| compound | space group | case | functional | remark | result | experiment |
|---|---|---|---|---|---|---|
| (Mg, Ti) co-doped layered hexagonal AlN with 8.33% Mg and 8.33% Ti on the cation sites, layers held flat | - | on a wurtzite-phase (0001) template at 0% epitaxial strain, single quasirandom Al40Mg4Ti4N48 supercell | LDA | not checked against measurements | relative energy (wurtzite film = 0) 283.9 meV per formula unit | - |
| HfI4 | C2/c | - | rev-vdW-DF2 | has imaginary modes | cell volume per atom 41.0 Å^3/atom | volume = 40.23 Å³/atom (diffraction) |
| decomposition of surface-bound CHCC to surface-bound CH and C2 on aluminum-terminated Al3Ti(110) | - | - | rev-vdW-DF2 | this method missed its lab check | energy barrier for the surface reaction from the adsorbed initial state 1.68 eV | - |
| the reaction CH2C(N)CH2O* → CH2C(N)CHO* + H* on Cu(111) | - | - | RPBE//rev-vdW-DF2 | not checked against measurements | energy change of the surface reaction, each species adsorbed on its own -0.32 eV | - |
| the reactant complex of the gas-phase oxidative addition Mo(CO)5 + SiH2Cl2 → Mo(SiH2Cl)Cl(CO)5 | - | singlet | ωB97X-D3(BJ) | - | ΔS(298 K, 1 bar) relative to separated reactants -165.5 J/(mol K); length of the additional Mo-H bond between the two reactants 1.77 Å; MBO(Mo–H) for the additional bond between reactants 1 and 2 0.44; Σq_Hirshfeld (atoms of reactant 1) 0.16 e | - |
| CH3NH on Si-terminated Mo3Si(110) | - | - | RPBE//rev-vdW-DF2 | the same calculation in rev-vdW-DF2 missed its lab check | reaction energy to form it from the gases CH4, NH3 and H2 0.75 eV | - |
| amorphous TiO2 with 4.1 OH/nm² | - | reaction O-H* + TiCl4 → O-TiCl3* + HCl, surface cell area 1.46 nm² | HSE06-D3(BJ)//r²SCAN+rVV10 | r2SCAN+rVV10 missed its lab check on barriers; a higher saddle may lie on the way; one patch of a glass that a learned potential made | saddle-point energy relative to the isolated reactants -1.30 eV | - |
| gas-phase bond cleavage in MoF4Cl2⁻ yielding MoF3Cl2 + F⁻ | - | - | ωB97M-V//ωB97X-D3(BJ) | not checked against measurements | fragmentation energy at 0 K 4.47 eV | - |
| a-InGaZnO (In:Ga:Zn = 2:1:2) | - | Ga atom (bonded to 4 O; to 5 O without the defect; 2.12 Å from the defect) at an O vacancy (charge 0; the missing O was bonded to 1 In and 2 Ga; nearest metals Ga at 1.2 Å, In at 1.9 Å, Ga at 2.1 Å, Ga at 3.3 Å and Zn at 3.4 Å) | r²SCAN | such values missed their lab check; a learned potential made the glass; it may ionize in a larger cell; the sign means little, as η is near 1 | ⁷¹Ga quadrupolar coupling constant C_Q 12.8 MHz; asymmetry parameter η of the electric field gradient tensor 0.92 | - |
| a 4-atom Ir cluster on hydroxylated α-Al2O3(0001), with 15.3 bridging OH per nm² | - | lowest form found, unreacted with the surface | HSE06+D3(BJ)//r²SCAN+rVV10 | the same calculation in r2SCAN+rVV10 missed its lab check | binding energy per atom relative to isolated adatoms (positive = bound) 2.24 eV; binding energy per atom relative to free atoms (positive = bound) 3.60 eV; ΔE of fission into supported clusters of size 2 and 2 3.42 eV | - |
| interstitial H at the Σ9 (221)[1-10] symmetric tilt grain boundary in fluorite CoSi2 | - | solute concentration at the boundary of 1 atom/1.27 nm² | PBEsol | not checked against measurements | Rice-Wang strengthening energy per solute atom (positive = strengthening, negative = embrittling), solute in its most stable site on either fracture surface -0.52 eV | - |
| a-InGaZnO (In:Ga:Zn = 2:1:3) | - | Zn atom (neighbours O at 1.91, 1.97 and 2.08 Å; H at 1.61 Å; nearest metal Zn at 3.03 Å; 1.61 Å from the defect) at an O vacancy holding one H (charge -1; as H on metal; the missing O was bonded to 2 In and 1 Zn; nearest metals Zn at 1.8 Å, In at 2.1 Å, In at 2.3 Å, In at 3.3 Å and In at 3.4 Å) | LAK ΔSCF on r²SCAN geometries | not checked against measurements; a learned potential made the glass; metals trap two of the electrons, and in HSE06 such forms are almost never as stable as charge +1; includes a lasting rearrangement of the glass; without the cell's charged background, about 0.2 eV higher per unit of positive charge | Zn 2p XPS binding energy shift vs. the mean over Zn atoms in the defect-free film 0.40 eV | - |
| the fcc Cu(111) / 2 atomic planes of bcc Mo(110) / fcc Cu(111) junction | - | listed from the bottom up, matched at 10:8:10 surface cells, strained by up to 1.1%, each crystal's close-packed rows turned from the last one's by 6° then 6°, the two leads twinned | r²SCAN | an idealized interface | net sheet charge density of the lower Cu (Bader partitioning) -2.2 e/nm²; Bader charge per area on the Mo (positive = electron loss) 4.3 e/nm²; top Cu net Bader charge per unit interface area -2.2 e/nm² | - |
| VSi2 | P6222 | randomly placed Si atoms on V sites, 5.8 per 100 lattice sites, or 17% of the V sites | r²SCAN on PBEsol geometries | - | Fermi-level DOS per atom 0.42 states/(eV atom) | - |
| W | Im-3m | substitutional Cd | r²SCAN | - | relaxation volume V_rel calculated with a supercell of 216 lattice sites 2.7 Å3; minimum interatomic distance between the defect atom and W 2.81 Å; Bader charge on the Cd point-defect atom -0.11 e | - |
| loss of one H atom from adsorbed CH3CH2CH to the surface, forming CH3CH2C* and H*, on Al-terminated RuAl(100) | - | - | optB88-vdW//rev-vdW-DF2 | not checked against measurements | energy change of the surface reaction, each species adsorbed on its own 0.73 eV | - |
| intermediate in the aqueous cleavage of the Si-C bond of Si(OH)3-CH2Si(OH)3 (a cluster model of SiC or SiCO) by OH⁻ | - | 3 further explicit waters, etchant at 1 mol/L, associative path; at this point: adduct | B3LYP-D4/C-PCM | - | silicon–carbon separation along the bond to the leaving group 1.895 Å | - |
| O vacancy near the interface of HfO2/SiO2 on the Si(001) substrate | - | 0.1 Å into the amorphous SiO2 from interface 3, the second interface of SiO2 with HfO2, total charge +1, reaction: H in the O vacancy → the vacancy + H on a nearby anion | r²SCAN + transition-state theory with a kT/h prefactor | one path at one site in one model; not checked against measurements | lg(kf/s⁻¹), ZPE-corrected, at 125 °C -13.1; lg(kf/s⁻¹), ZPE-corrected, at 400 °C -2.2 | - |
| rutile-phase TiO2 containing 1 Zn in place of Ti and 2 F in place of O per 8 formula units | - | lowest arrangement found, stress-free, space group C2/m, the ideal rutile cell's axes a ≤ b, single domain at 0 K and fixed strain | r²SCAN+rVV10 with PBEsol's Born charges and ε∞ | this method missed its lab check; undoped rutile TiO2 comes out much too soft | average total (electronic + ionic) dielectric constant 108; a-axis static dielectric constant 112; static κ along the b axis 112; εc(0) 98.4 | - |
| single Cu adatom at a close-packed step of Ag(100) | - | - | PBEsol | the same calculation in r2SCAN+rVV10 missed its lab check on metal adatoms | adsorption energy at the step foot, relative to the free atom (negative = bound) -3.355 eV | - |
| β-Ga2O3 | C2/m | Mn on Ga's site, charge +1, spin 3/2, on the Ga site with 6 O at a mean 2.00 Å, about Cs symmetry, nucleus: Ga with 4 O at 1.82 to 1.89 Å, 3.31 Å from the atom with the most spin | r²SCAN on HSE06 geometries | the isotropic part lacks core polarization; in a test radical the isotropic part was over 25% off the all-electron value | ⁶⁹Ga isotropic hyperfine coupling 8.07 MHz; ⁶⁹Ga anisotropic hyperfine parameter b (A∥ = a + 2b) 0.91 MHz | - |
| GaN (wurtzite), Zn content 16.7% and Ti content 16.7% of cation sites | - | (0001) growth plane, 0% biaxial strain, disorder represented by a single quasi-random Ga32Zn8Ti8N48 supercell | PBEsol | not checked against measurements | c-axis longitudinal speed of sound under open-circuit conditions 7.39 km s⁻¹ | - |
| gas-phase reaction SiCl2(NMe2)2 → SiCl(NMe2)2 + Cl | - | - | a collision-limit estimate on PBE0-D3(BJ) | not checked against measurements | log10 k∞ (s⁻¹), upper bound, 200 °C -34.0; log10 k∞ (s⁻¹), upper bound, 300 °C -25.0; log10 k∞ (s⁻¹), upper bound, 400 °C -18.7 | - |
| amorphous organosilicate dielectric (SiCOH) with a CH2 bridge fraction of 0.25 (model composition Si32C16O48H32) | - | reaction Si-C + HF → Si-F + H-C of one molecule with one Si-C bond, pre-reaction complex at one 1.86 Å Si–C bond chosen for a low-energy transition state, attacked Si bonded to 2 O and 2 C, leaving C bonded to 2 H and 2 Si at 105°, 106° and 126° to that bond | r²SCAN+rVV10 | the glass is a bond-switching model | QTAIM charge of the attacked Si center 3.04 e; Bader charge on the leaving C atom -1.46 e; QTAIM charge of the molecule's F atom -0.80 e; Bader effective charge of the H atom that undergoes transfer 0.75 e | - |
| a-InGaZnO (In:Ga:Zn = 1:2:1) | - | O atom (bonded to 2 In and 1 Ga; 3.80 Å from the defect) at an O vacancy holding one H (charge +1; as H on metal; the missing O was bonded to 1 In and 2 Ga; nearest metals Ga at 1.8 Å, In at 1.9 Å, Ga at 2.2 Å, Ga at 3.6 Å and Ga at 3.7 Å) | HSE06 on r²SCAN geometries | such values missed their lab check; a learned potential made the glass; includes a lasting rearrangement of the glass | ¹⁷O quadrupolar coupling constant C_Q 5.23 MHz | - |
| C54 TiSi2 | - | V_Ti-mediated Ru_Ti diffusion, path: the lowest for long-range travel along one line | r²SCAN | a rival form or path lies close; not checked against measurements | lowest eigenvalue of the saddle-point elastic dipole tensor relative to the orientation-averaged ground state (positive for lattice expansion) -1.2 eV; middle eigenvalue of ΔP = P_saddle − ⟨P_ground state⟩, with ⟨ ⟩ the average over orientations (positive for lattice expansion) 10.0 eV; ΔP_max, largest principal elastic dipole of the transition state after subtracting the orientation-averaged ground-state dipole (positive for dilatation of the crystal) 18.0 eV | - |
| RhSi | Pnma | Rh interstitial, lowest-energy non-dumbbell interstitial found, in an open site | r²SCAN + dilute-defect thermodynamics with r²SCAN vibrations | not checked against measurements | log10 of the equilibrium defect concentration per lattice site at 400 °C in the stoichiometric crystal -21.9; log10 ceq (per lattice site) at 400 °C, Rh-rich by 0.2 at.% -12.2; log10 ceq (per lattice site) at 400 °C, Si-rich by 0.2 at.% -30.8 | - |
| surface reaction HCHO_ads → HCO_ads + H_ads on single-crystal Rh(111) | - | - | harmonic transition-state theory on optB88-vdW//rev-vdW-DF2 | the same calculation in rev-vdW-DF2 missed its lab check on barriers | log10 kf(200 °C) in s⁻¹ 12.1; log10 kf(300 °C) in s⁻¹ 12.3; log10 kf(400 °C) in s⁻¹ 12.5; log10 of the reverse rate coefficient in s⁻¹ per surface site at 300 °C, for unit coverages of the reacting species 7.2; base-10 logarithm of the reactive sticking coefficient at 300 °C 0.0 | - |
| zinc blende AlAs | F-43m | N on the As site | r²SCAN | - | Bader charge on N for defect charge state q = 0 -2.44 e | - |
| SnCl5(H2O)⁻ (aq) | - | S = 0 state in an octahedral environment | ωB97M-V/SMD//B3LYP-D4 with no outer waters | - | lowest Sn–Cl WBI 0.62; maximum Sn–Cl Wiberg bond index 0.65; Sn–OH2 Wiberg bond index 0.25 | - |
| monoclinic HfO2 | - | W in an interstitial position, charge -3, spin 1/2, about C1 symmetry, nucleus: Hf with 7 O at 2.05 to 2.24 Å, 4.4 Å from the atom with the most spin | HSE06 | hardly checked against measurements for such a metal; this charge is never the stable one; the isotropic part lacks core polarization | ¹⁷⁷Hf isotropic hyperfine parameter a_iso 12.0 MHz; b(¹⁷⁷Hf) in A∥ = a + 2b 0.70 MHz | - |
| interstitially incorporated Al in amorphous In2O3 | - | defect charge +3, ensemble average over cells | DD-PBE0 on r²SCAN geometries | not checked against measurements; a learned potential made the glass | diffusion barrier for 10 Å of travel starting at the global-minimum site 3.17 eV | - |